{"compound": "GeSi3O8", "space_group": "P312", "method": "WC", "remark": "doubtful: it includes the strain energy of another functional's geometry", "formation energy per atom [eV per atom]": -2.35}
{"compound": "PbSe", "space_group": "Cmcm", "system": "under 1 GPa", "method": "GFN1-xTB (tight binding)", "remark": "doubtful: it relaxed to a cell whose proportions differ from the given one's by over 8%", "average volume per atom [Å^3/atom]": 25.4, "measured": "PbSe (Fm-3m) at ambient pressure: volume 28.71 Å³/atom (diffraction)"}
{"compound": "ZrTi₃Si₂Ge₂", "space_group": "Pmm2", "method": "PET-OMAD-S (machine-learned potential)", "remark": "without LO-TO splitting", "highest-frequency Γ mode without LO–TO splitting [cm-1]": 349}
{"compound": "CoF2", "space_group": "P42/mnm", "method": "HSE03", "calculated bandgap energy [eV]": 4.70}
{"compound": "Ti₅Co₁₁", "space_group": "P4mm", "method": "MEAM (force field)", "minimum optical phonon frequency ω_min at the Γ point (imaginary modes negative) [cm-1]": 82.23}
{"compound": "GeSb₂Se₄", "space_group": "I-4m2", "system": "under 6 GPa", "method": "PET-OMat-S (machine-learned potential)", "average volume per atom [Å^3/atom]": 24.2}
{"compound": "Al₂GaP₂As", "space_group": "P3m1", "system": "under uniaxial strain of +2% in the [11-20] direction", "method": "PBE", "average volume per atom [Å^3/atom]": 22.0}
{"compound": "CdSnO3", "space_group": "Pnma", "method": "SevenNet-l3i5 (machine-learned potential)", "average volume per atom [Å^3/atom]": 12.7}
{"compound": "YbMn2Sb2", "space_group": "P-3m1", "system": "-1% biaxial strain in the (0001) plane", "method": "PBEsol", "remark": "4f moments left out", "maximum site-projected spin moment [μ_B]": 3.610, "strain energy per atom [meV atom⁻¹]": 1.343, "average in-plane stress (tensile positive) [GPa]": -0.787, "measured": "unstrained YbMn2Sb2 (P-3m1): ordered moment 3.6 μB (for Mn, give or take 0.1, by neutron diffraction)"}
{"compound": "Rb₂FCl", "space_group": "Pma2", "system": "-1.5% axial strain along [100] at fixed cross-section", "method": "PBE", "calculated lowest direct bandgap [eV]": 4.760}
{"compound": "MoWS2Se2", "space_group": "P-6m2", "method": "PBE+D3(BJ)", "calculated bandgap energy [eV]": 0.83, "measured": "MoWS2Se2 (alloy, P63/mmc): optical gap 1.74 eV (nanostructure, UV-Vis absorbance)"}
{"compound": "Au₃CuNi₂Sn₂", "space_group": "Amm2", "system": "under uniaxial strain of -3.6% in the [100] direction", "method": "PBE", "electronic density of states near the Fermi level (within about 0.2 eV) [states/eV per atom]": 0.474}
{"compound": "B1 YN", "system": "-1.6% (001) biaxial strain", "method": "PBE0", "calculated lowest direct bandgap [eV]": 2.197, "measured": "unstrained YN (Fm-3m): smallest direct gap 1.45 eV (powder, optical absorption edge)"}
{"compound": "Fe₄STe₃", "space_group": "P4mm", "method": "PBE+D3(BJ)", "formation energy per atom [eV per atom]": -0.17}
{"compound": "HfTaCN", "space_group": "P3m1", "method": "PET-MAD-S 1.6 (machine-learned potential)", "average volume per atom [Å^3/atom]": 11.3}
{"compound": "Au₅PdSn₂", "space_group": "Pmm2", "method": "SevenNet-l3i5 (machine-learned potential)", "remark": "doubtful: it relaxed to a cell whose proportions differ from the given one's by over 8%", "average volume per atom [Å^3/atom]": 19.4}
{"compound": "Ge₃N₂P₂", "space_group": "Pm", "system": "-2% (001) biaxial strain", "method": "PBE", "average volume per atom [Å^3/atom]": 16.2}
{"compound": "HfZrSi4", "space_group": "Pmma", "system": "-0.5% biaxial strain in the (010) plane", "method": "PBE", "average volume per atom [Å^3/atom]": 16.5}
{"compound": "wurtzite ZnTe", "method": "PBE", "remark": "doubtful", "mean electronic dielectric constant ε_∞": 8.761, "measured": "ZnTe (F-43m): electronic permittivity 7.3 (optical dielectric constant)"}
{"compound": "HgF", "space_group": "I4/mmm", "method": "r2SCAN+D3(BJ)", "cell parameter a [Å]": 3.609, "unit cell dimension c [Å]": 11.07, "ρ_calc [g/cc]": 10.11, "average nearest-neighbor distance ⟨d_NN⟩ [Å]": 2.178, "measured": "a = 3.673, c = 10.884 Å, density 8.73 g/cm³ (given as specific gravity)"}
{"compound": "VO2", "space_group": "Pmc21", "system": "+4.5% biaxial strain in the (001) plane", "method": "revTPSS", "remark": "not the ground state", "maximum site-projected spin moment [μ_B]": 0.949, "strain energy per atom [meV atom⁻¹]": 42.35, "average in-plane stress (tensile positive) [GPa]": 14.41}
{"compound": "β-Si₃N₄", "system": "-1.6% (0001) biaxial strain", "method": "MACE-MPA-0 (machine-learned potential)", "strain energy per atom [meV atom⁻¹]": 9.125, "average in-plane stress (tensile positive) [GPa]": -8.746}
{"compound": "MnNiGa₂", "space_group": "Fm-3m", "method": "LDA", "average volume per atom [Å^3/atom]": 11.5}
{"compound": "FePtGe₂", "space_group": "P2₁", "system": "+2.4% (001) biaxial strain", "method": "PET-OMat-S (machine-learned potential)", "strain energy per atom [meV atom⁻¹]": 3.644, "average in-plane stress (tensile positive) [GPa]": 1.403}